Computed values

Sr4Zn3F14 (P-62m), S on the F site (site 4 of 4), on 1 of 28 sublattice sites by DFT-HSE06 => calculated max. energy gap near E_F 3.773 eV, calculated HOMO-LUMO gap 2.494 eV, net spin magnetization integrated over the cell 1 μB, maximum site-projected spin moment 0.550 μB
Sc2InF7 (Cmmm), neutral F-site vacancy (site 1 of 3), 30 atoms per supercell by DFT-HSE06 => calculated max. energy gap near E_F 3.244 eV, calculated HOMO-LUMO gap 1.135 eV, net spin magnetization integrated over the cell 1 μB, maximum site-projected spin moment 0.127 μB
wurtzite-stannite Cu2ZnSiS4, I on the S site (site 1 of 3), 6.25% I substitution by DFT-HSE06 => calculated max. energy gap near E_F 1.348 eV, calculated HOMO-LUMO gap 0.824 eV, net spin magnetization integrated over the cell 1 μB, maximum site-projected spin moment 0.258 μB; vs experimental value: undoped Cu2ZnSiS4 (wurtz-stannite, Pmn21): band gap = 3.1 eV (indirect, E parallel to c, extrapolated to 0 K)
KTe3O6F (R-3), Sr on the K site, on 1 of 4 sublattice sites by DFT-HSE06 => calculated max. energy gap near E_F 4.226 eV, calculated HOMO-LUMO gap 0.000 eV
ordered GeSe0.25Te0.75 (Cm) by GW (G0W0@r²SCAN) => calculated max. energy gap near E_F 0.528 eV, calculated HOMO-LUMO gap 0.528 eV
Mn2FeC6N6 (P-31m), neutral N antisite on the C site, 30 atoms per supercell by DFT-HSE06 (remark: doubtful: the run may have ended in a false, metastable or unconverged electronic or spin state) => calculated max. energy gap near E_F 2.321 eV, calculated HOMO-LUMO gap 1.564 eV
beta-Ge3N4 (P63/m), Ru on the Ge site, on 1 of 12 sublattice sites by DFT-r2SCAN => calculated max. energy gap near E_F 0.930 eV, calculated HOMO-LUMO gap 0.930 eV
ordered Sn0.5Ge0.0625Si0.4375 (P-4) by r²SCAN+rVV10 => calculated max. energy gap near E_F 0.234 eV, calculated HOMO-LUMO gap 0.234 eV
MgZn2O3 (Pm), Cd substituting for Zn (site 4 of 4), 1 in 16 by DD-PBE0 => calculated max. energy gap near E_F 3.867 eV, calculated HOMO-LUMO gap 3.867 eV; vs experimental value: MgZn2O3 (alloy, P63mc): band gap = 3.99 eV (film, optical transmission)
Tl2Hg3Se4 (C2/c), Mg on the Tl site, on 1 of 8 sublattice sites by DFT-HSE06 => calculated max. energy gap near E_F 1.169 eV, calculated HOMO-LUMO gap 0.000 eV; vs experimental value: undoped Tl2Hg3Se4 (C2/c): optical gap = 1.57 eV (at an unstated temperature)
Bi2Si3O9 (P63/m), S on the O site (next to 2 Si), on 1 of 18 sublattice sites by M05 => calculated max. energy gap near E_F 5.691 eV, calculated HOMO-LUMO gap 5.691 eV
Ta2O5 (Cmmm) by B3PW91 => calculated max. energy gap near E_F 3.885 eV, calculated HOMO-LUMO gap 3.885 eV; vs experimental value: Ta2O5 (phase not stated): band gap = 4.2 eV (300 K)
ordered Sc0.5In0.5N (P-4m2), O on the N site, on 1 of 16 sublattice sites by DFT-PBEsol => calculated max. energy gap near E_F 1.121 eV, calculated HOMO-LUMO gap 0.000 eV
tetragonal zircon BiVO4, Zr on the Bi site, on 1 of 6 sublattice sites by DD-r²SCANH => calculated max. energy gap near E_F 2.804 eV, calculated HOMO-LUMO gap 0.699 eV, net spin magnetization integrated over the cell 1 μB, maximum site-projected spin moment 0.418 μB
ordered W0.75Mo0.25SeTe (P-6m2) by DFT-HSE06 => calculated max. energy gap near E_F 0.851 eV, calculated HOMO-LUMO gap 0.851 eV
GeBi4Te7 (P-3m1), Rh on the Bi site (site 2 of 2), on 1 of 16 sublattice sites by DFT-HSE06 => calculated max. energy gap near E_F 0.946 eV, calculated HOMO-LUMO gap 0.946 eV; vs experimental value: undoped GeBi4Te7 (P-3m1): band gap = 0.21 eV (electrical resistivity)
CsTiO6I (P312) by r²SCANh => calculated max. energy gap near E_F 3.411 eV, calculated HOMO-LUMO gap 3.411 eV
CsICl6 (R-3m), neutral interstitial Li atom, 32 atoms per supercell by r²SCAN+rVV10 (remark: doubtful: the cell's symmetry or starting geometry may have kept it from a lower structure) => calculated max. energy gap near E_F 1.605 eV, calculated HOMO-LUMO gap 0.000 eV
Ag2ZnSiO4 (Pc), Cl on the O site (site 1 of 4), on 1 of 16 sublattice sites by r²SCAN+D4 => calculated max. energy gap near E_F 0.959 eV, calculated HOMO-LUMO gap 0.000 eV
SnSSe, sheet by HISS => calculated max. energy gap near E_F 2.196 eV, calculated HOMO-LUMO gap 2.196 eV
Ca2NI (P63/mmc), La on the Ca site, on 1 of 16 sublattice sites by DD-r²SCANH => calculated max. energy gap near E_F 3.242 eV, calculated HOMO-LUMO gap 0.000 eV
WO3 (P-421m) by DFT (LDA) => calculated max. energy gap near E_F 1.199 eV, calculated HOMO-LUMO gap 1.199 eV; vs experimental value: WO3 (phase not stated): band gap = 2.8 eV (orthorhombic)
Y2Sc4AlN7 (R-3m) by DFT-r2SCAN => calculated max. energy gap near E_F 0.434 eV, calculated HOMO-LUMO gap 0.434 eV
Li3ClI2 (Imm2) by evGW0@r²SCAN => calculated max. energy gap near E_F 6.733 eV, calculated HOMO-LUMO gap 6.733 eV
Hg3Te2Cl2 (I213) by DFT-PBEsol => calculated max. energy gap near E_F 1.995 eV, calculated HOMO-LUMO gap 1.995 eV; vs experimental value: band gap = 3.0 eV
AgCN4H4 (P-1), neutral H vacancy (site 3 of 4), 40-atom cell by B3PW91 => calculated max. energy gap near E_F 3.186 eV, calculated HOMO-LUMO gap 3.186 eV, net spin magnetization integrated over the cell 1 μB
ordered Sn0.125Ge0.25Si0.625 (I-42m), Al on the Si site (next to 4 Si), on 1 of 25 sublattice sites by DFT-HSE06 => calculated max. energy gap near E_F 0.914 eV, calculated HOMO-LUMO gap 0.000 eV
beta-MgMoO4 (C2/m), Mn on the Mg site (site 2 of 2), on 1 of 8 sublattice sites by DFT-HSE06 => calculated max. energy gap near E_F 3.979 eV, calculated HOMO-LUMO gap 3.979 eV, net spin magnetization integrated over the cell 5 μB, maximum site-projected spin moment 4.357 μB; vs experimental value: undoped MgMoO4 (C2/m): band gap = 4.97 eV (single crystal, optical absorption edge)
SiO2 (I-42d), Pt on the Si site, on 1 of 16 sublattice sites by revTPSS => calculated max. energy gap near E_F 1.805 eV, calculated HOMO-LUMO gap 0.687 eV; vs experimental value: undoped SiO2 (phase not stated): band gap = 9.0 eV (indirect)
CaZrSi2O7 (C2), Ge substituting for Si, 1 in 6 by DFT-HSE06 => calculated max. energy gap near E_F 6.612 eV, calculated HOMO-LUMO gap 6.612 eV
wurtzite ZnSe by r²SCAN+D3(BJ)-ATM => calculated max. energy gap near E_F 1.972 eV, calculated HOMO-LUMO gap 1.972 eV; vs experimental value: band gap = 2.8 eV (wurtzite)
BaCN2 (R-3c), Pb substituting for Ba, 1 in 12 by r²SCAN+SOC => calculated max. energy gap near E_F 2.606 eV, calculated HOMO-LUMO gap 2.606 eV